Computed values

Compound & Symmetry & Case & Method & Mean atomic volume [Å^3/atom] & measured \\
\hline
Mn2GeMoO7 & Cm, #8 & - & DFT (PBEsol) & 12.8 & - \\
Sn5SiGe6 & P3m1, #156 & +2% (11-20) biaxial strain & DFT (PBEsol) & 28.0 & - \\
PdCoGaAl & P4mm, #99 & at p = 6 GPa & DFT (PBEsol) & 12.4 & - \\
AsCoO3 & P4mm, #99 & at p = 5 GPa & DFT (PBEsol) & 10.0 & - \\
L10 CoPt & P4/mmm & - & DFT (PBEsol) & 12.9 & volume = 13.34 Å³/atom (diffraction) \\
Ga4AlP4As & Imm2, #44 & -1.6% (001) biaxial strain & DFT (PBEsol) & 20.3 & - \\
AgAlTe2 & Pm & - & PET-MAD-S 1.6 (machine-learned potential) & 27.8 & AgAlTe2 (I-42d): volume = 29.31 Å³/atom (diffraction) \\
BaAlGe & P-6m2, #187 & +1.5% (0001) biaxial strain & DFT (r2SCAN) & 29.0 & - \\